At the LC-ωPBE level, MoLi<sub>2</sub>NaF<sub>6</sub> (No. 148) (remark: without LO-TO splitting) shows a highest optical phonon frequency at Γ of 535 cm-1.
According to PET-MAD-S 1.6 (machine-learned potential), MgPbSeTe (No. 160) has a cell volume per atom of 27.8 Å^3/atom.
At the optPBE-vdW level, Nb<sub>2</sub>CuO<sub>6</sub> (No. 2) (remark: not the ground state) shows a cell volume per atom of 12.8 Å^3/atom. In the lab, Nb2CuO6 (Pbcn) shows a volume of 11.26 Å³/atom (diffraction).
According to r2SCAN+D3(BJ)-ATM, K2ZnCl4 (I4/mmm) has a formation energy per atom of -1.91 eV/atom.
At the PET-MAD-S 1.6 (machine-learned potential) level, Rh<sub>7</sub>Ti (No. 225) ((001) in-plane biaxial strain of +3%) shows a wavenumber of the lowest-lying optical phonon at the Brillouin zone centre (negative if imaginary) of 79.28 cm-1.
According to rev-vdW-DF2, CdCu<sub>2</sub>GeSeSTe<sub>2</sub> (No. 8) has a mean density of states in a window of roughly ±0.2 eV centred on E<sub>F</sub> of 0.114 states/eV per atom.
According to HSE06, ZnCu<sub>2</sub>GeSeS<sub>2</sub>Te (No. 8) has a theoretical band gap of 0.91 eV.
At the r2SCAN+rVV10 level, Ge<sub>2</sub>SSe<sub>2</sub>Te (No. 156) (remark: without LO-TO splitting) shows a highest optical phonon frequency at Γ of 329 cm-1.
According to PBEsol, Sb2GaN2As (P3m1) (remark: without LO-TO splitting) has a highest optical phonon frequency at Γ of 515 cm-1.
At the r2SCAN+SOC level, Li<sub>3</sub>La<sub>2</sub>Ca (No. 123) shows a cell volume per atom of 30.5 Å^3/atom.
At the HSE06 level, RuIrSr<sub>4</sub> (No. 123) shows a mean density of states in a window of roughly ±0.4 eV centred on E<sub>F</sub> of 0.555 states/eV per atom and a maximum zone-centre vibrational frequency of the computational cell of 158.2 cm-1.
At the HSE06 level, KRbSe<sub>6</sub> (No. 12) shows a mean density of states in a window of roughly ±0.2 eV centred on E<sub>F</sub> of 0.782 states/eV per atom.
At the PBEsol level, MgGa2SiN4 (I-42m) (at 6 GPa) shows a theoretical smallest direct gap of 3.204 eV.
According to r2SCAN, AlBAs<sub>2</sub> (No. 160) (uniaxial strain ε = -2% along [1-100]) has a cell volume per atom of 18.1 Å^3/atom.
According to optB88-vdW, Co<sub>4</sub>NiTa (No. 216) has a cell volume per atom of 11.8 Å^3/atom.
According to HSE06, Hg2Zn4TeSSe4 (C2) has a theoretical band gap of 1.28 eV.